Computed values

r2SCAN run on In3Ga3P5As [P3m1, #156], +1.5% [1-100]/[0001] shear strain finished: theoretical direct gap E_g,dir = 0.478 eV
rigid-ion Morse (force field) run on wurtzite magnesium oxide finished: volume per atom = 12.1 Å³/atom [expt.: MgO (Fm-3m): volume = 9.34 Å³/atom (diffraction)]
r²SCAN+rVV10 run on BaMnSb2 [I4/mmm, #139], -0.75% uniaxial strain parallel to [001] finished: max. atomic spin moment m_s = 4.168 μB, total energy per atom referenced to zero strain = 0.240 meV per atom, tension-positive uniaxial stress = -0.353 GPa [expt.: BaMnSb2 (I4/mmm): ordered moment = 3.95 μB (for Mn, at 4 K, by neutron diffraction, on a single crystal)]
GFN1-xTB (tight binding) run on NiCu7 [Fm-3m, #225], +1% equibiaxial strain in (001) finished: total energy per atom referenced to zero strain = 0.525 meV per atom, mean in-plane normal stress in the tension-positive convention = 0.489 GPa